Calculated properties

DFT (PBEsol) predicts that BaPbZr₂O₆ (space group P4/mmm) (+1.6% uniaxial strain along [001]) (remark: doubtful) has an electron effective mass of 0.88 m_e.
DFT-LDA predicts that ZrTiSe4 (space group I-4m2) has a cell parameter a of 5.143 Å, a lattice parameter c of 10.32 Å, a crystallographic density Dx of 5.533 g/cc, an average nearest-neighbor distance ⟨dNN⟩ of 2.542 Å, a minimum first-shell distance around Zr of 2.573 Å and a longest Zr bond length in the first coordination shell of 2.632 Å.
r2SCAN+D3(BJ) gives AuBiF₄ (space group Cmmm) a formation energy per atom of -1.7 eV/atom.
r2SCAN+D3(BJ) gives SnGeSSe₃ (space group P3m1) (-1.6% biaxial strain in the (0001) plane) a lattice strain perpendicular to the (0001) planes of 1.209 %.
MACE-MPA-0 (machine-learned potential) predicts that Pb₄SeS₃ (space group Pm3̄m) has a formation energy per atom of -0.5 eV/atom.
r2SCAN+rVV10 predicts that TaPtTe₄ (space group P2/m) has a formation energy per atom of -0.3 eV/atom.
PET-OMAD-S (machine-learned potential) gives Ag₂Sb (space group R3̄m) a formation energy per atom of 0.2 eV/atom.
Experiment gives ZrO2 (P42/nmc) a volume of 11.13 Å³/atom (diffraction). MACE-MPA-0 (machine-learned potential) gives ZrO₂ (space group P4₂/nmc) a V/N of 12 Å3/atom.
DFT (PBEsol) predicts that ScBi₂FeO₆ (space group R3) (+2% biaxial strain in the (0001) plane, other dimensions held) (remark: not the ground state) has an average nearest-neighbor distance ⟨dNN⟩ of 2.062 Å, a minimum first-shell distance around Fe of 1.965 Å and a longest Fe bond length in the first coordination shell of 2.190 Å.
DFT (PBEsol) gives Nb₂FeCo₃ (space group P6₃/mmc) a density of states N(E) averaged over approximately EF ± 0.4 eV of 1.355 states/eV per atom, a spin polarization P close to the Fermi level of -1.37 % and a highest spin magnetic moment among all atomic sites of 1.290 Bohr magnetons.
PBE+D3(BJ) gives AsNbSe₂Te₂ (space group P6̄m2) a cell parameter a of 3.489 Å, a lattice parameter c of 13.38 Å, a crystallographic density Dx of 6.837 g/cc and an average nearest-neighbor distance ⟨dNN⟩ of 2.725 Å.
PET-OMat-S (machine-learned potential) gives ZnO (space group F-43m) (-1% biaxial strain in the (111) plane) a strain energy Es of 1.737 meV/atom and a mean in-plane normal stress in the tension-positive convention of -2.288 GPa.
DFT (PBE) predicts that MnSiO₄ (space group Cmmm) (remark: not the ground state) has a net magnetic moment μ of 0.5 Bohr magnetons per atom.
DFT (PBE) gives In2AsSb (space group P-4m2) a compression modulus of 43 GPa.
CHGNet 0.3.0+D3(BJ) (machine-learned potential) predicts that W₃MoS₈ (space group P6̄m2) (-0.5% uniaxial strain along [1-100]) has a strain energy Es of 0.178 meV/atom and a longitudinal stress in uniaxial tension (+) or compression (−) of -0.675 GPa.
rVV10 predicts that WMo₃Te₈ (space group Imm2) (+0.75% uniaxial strain along [001]) has a longest W bond length in the first coordination shell of 2.770 Å and a mean ε_trans of -0.198 %.